formula  symmetry  system  experimental value  method  remark  result
orthorhombic ZrCoH₃(1 0 0) surface  Cmcm, #63  d_slab = 5.3 Å  -  PBEsol  -  vertical distance between the film's topmost and bottommost nuclei 3.979 angstrom; smallest interatomic separation 1.586 angstrom
tetragonal Co₂Cu  I4/mmm, #139  -  -  SevenNet-l3i5 (machine-learned potential)  -  atomic volume 11.4 Å³ per atom
monoclinic Sc₃Ga₂AlN₆  Cm, #8  -  -  HSEsol  -  theoretical widest gap in the density of states around EF 3.528 eV; theoretical energy gap between occupied and unoccupied states 3.528 eV
Mn2PtNi5  P4/mmm  Cu substituting for Ni (next to 4 Mn and 8 Ni), 20% Cu  -  r²SCAN  -  density of states N(E) averaged over approximately EF ± 0.4 eV 0.596 states/eV per atom; spin polarization near the Fermi level -29.16 %; M_tot per cell 10.24 Bohr magnetons; max. atomic spin moment ms 3.766 Bohr magnetons
trigonal MgZn₃O₄  P3m1, #156  -  MgZn3O4 (alloy, P63mc): band gap 3.83 eV (film, optical absorption)  PBEsol  -  theoretical widest gap in the density of states around EF 0.973 eV; theoretical energy gap between occupied and unoccupied states 0.973 eV
NbMn  -  thin (010)-oriented layer, thickness ≈ 11 Å, indexed as {110} in the underlying cubic cell, Ti substituted for the outermost Mn  -  vdW-DF-cx  -  density of states N(E) averaged over approximately EF ± 0.2 eV 1.073 states/eV per atom
CdHg3Te4  P-43m  -  -  PBEsol  doubtful  GH 11.98 GPa; Hill-averaged Young's modulus 32.82 GPa; Voigt-Reuss-Hill Poisson ratio ν_VRH 0.369; polycrystalline longitudinal sound velocity 2.801 km/s; transverse acoustic velocity vT in polycrystalline form 1.276 km/s; Debye temperature from elastic constants 131.5 K
rhombohedral MoS₂  -  -  -  PBE  -  theoretical band gap Eg 0.76 eV
rhombohedral LaLuCO(112̄0) surface  R3m, #160  d_slab = 7.1 Å  -  PBEsol  -  ionisation energy 2.70 eV
OsFe3C4  R3  -  -  PBE  -  theoretical band gap Eg 0.18 eV
ScInAlN3  P-3m1  neutral Sc vacancy, 48-atom cell  -  r²SCAN  -  theoretical widest gap in the density of states around EF 1.487 eV; theoretical energy gap between occupied and unoccupied states 0.000 eV
trigonal Ga₃AlAs₃Sb(112̄0) surface  P3m1, #156  d_slab = 6.2 Å  -  PBE+D4  doubtful: it includes the strain energy of another functional's geometry  surface energy per unit area 0.74 J/m^2
monoclinic In₂Ga₃As₄Sb(0 1 0) surface  Cm, #8  d_slab = 4.2 Å  -  revTPSS  -  electron affinity (EA) 3.59 eV
orthorhombic CoB  Cmcm, #63  -  -  PBE  -  density of states N(E) averaged over approximately EF ± 0.2 eV 0.349 states/eV per atom; avg. Fermi velocity vF 3.210 10⁵ m/s
Mo  Im-3m  (111) surface, 4.5 Å film  work function 4.55 eV (bcc, single crystal, (111) face)  PBE  doubtful  E_vac − EF 3.87 eV
rock-salt InN(1 1 0) surface  Fm3̄m, #225  d_slab = 21.4 Å  -  PBEsol  -  surface energy per unit area 1.68 J/m^2
monoclinic TiVGeSi₃  C2, #5  -  -  PET-OMAD-S (machine-learned potential)  -  formation energy -0.54 eV/atom
MoSe₂  -  two-dimensional (2D) nanosheet  -  r²SCAN  -  ionisation energy 5.57 eV
zinc-blende BeS(1 1 0) surface  -  d_slab = 20.7 Å  -  r²SCAN  -  electron affinity (EA) 3.38 eV
beta-GaS  P6₃/mmc, #194  two-dimensional (2D) nanosheet, number of layers: 4  -  LDA  -  electron affinity (EA) 4.35 eV
tetragonal Mn₂CoNi(1 1 0) surface  P4/mmm, #123  d_slab = 4.0 Å  -  BLYP  doubtful  E_vac − EF 4.10 eV
orthorhombic In₂Si₂₅C₂₇  Imm2, #44  closely spaced dopants  -  PBEsol  -  theoretical widest gap in the density of states around EF 0.701 eV; theoretical energy gap between occupied and unoccupied states 0.000 eV
monoclinic BaHgPb  C2/m, #12  -  -  SCAN  -  density of states N(E) averaged over approximately EF ± 0.4 eV 0.244 states/eV per atom
fluorite CdF₂(1 1 0) surface  -  d_slab = 5.6 Å  bulk CdF2 (Fm-3m): smallest direct gap 8.7 eV  LDA  -  theoretical lowest direct bandgap 3.037 eV